DFT results

Task: estimate the LDA result for the (010) surface of SnGe3Se2Te2 (Cm) (8.2 Å film).
Answer: ionization energy 4.84 eV

Q: What does PBEsol give for trigonal La10Sn6ICl (P-31m)?
A: The electronic density of states near the Fermi level (within about 0.4 eV) is 0.858 states/eV per atom and the mixing energy relative to La5Sn3I and La5Sn3Cl in the P63/mcm structure is 4.016 meV per atom.

Q: What does PBEsol give for a Ge_i⁰ center in orthorhombic Pt2GeSi (Pmc21) (32 atoms per supercell, pure elements as reference)?
A: The formation energy is 3.90 eV.

Q: What does PBEsol give for InGa2AlP4 (C2)?
A: The computed band-gap energy is 1.54 eV.

Task: estimate the PBE+D3(BJ) result for Bi substituting for Te in vulcanite CuTe (Pmmn) (6.25% Bi).
Answer: electronic density of states near the Fermi level (within about 0.4 eV) 0.360 states/eV per atom

Q: What does rSCAN give for tetragonal NaBaIn2GaP4 (P-42m) (remark: doubtful: it includes the strain energy of another functional's geometry)?
A: The formation enthalpy is -0.31 eV per atom.

Q: What does MACE-MPA-0 (machine-learned potential) give for a V_O⁰ center (site 4 of 4) in monoclinic SnGe2SiO8 (P2) (24 atoms per supercell, pure elements as reference)?
A: The formation energy is 4.06 eV.

Q: What does PBE give for AlB2-type HfB2?
A: The product of resistivity and electron mean free path along the c direction is 22.66 10⁻¹⁶ Ω m².

Task: estimate the MS2 result for BaMoP2O8 (C2/m).
Answer: electronic density of states near the Fermi level (within about 0.4 eV) 0.207 states/eV per atom, spin polarization near the Fermi level 100 % and maximum local spin moment 1.760 μB
Experimentally, it has an ordered moment of 1.42 μB (monoclinic yavapaiite-type, for Mo, 1.5 K, neutron powder diffraction).

Q: What does PBE give for the (001) surface of tetragonal MgMnGe (P4/nmm) (12.9 Å thick film)?
A: The electronic density of states near the Fermi level (within about 0.2 eV) is 0.562 states/eV per atom and the maximum local spin moment is 2.100 μB.

Task: estimate the r²SCAN+rVV10 result for an I_Se center (next to 1 Mo and 2 W) in orthorhombic TaWMo2Se8 (Pmm2) (1-in-16 replacement).
Answer: electronic density of states near the Fermi level (within about 0.4 eV) 0.234 states/eV per atom

Q: What does r2SCAN give for a P_N center (site 1 of 4) in rhombohedral Ga2InN3 (R3) (1-in-12 replacement)?
A: The lattice constant a is 5.836 Å, the unit-cell edge length c is 16.33 Å, the mean distance between the dopant and its 4 nearest neighbours is 2.332 Å and the volume change per atom is 4.843 %.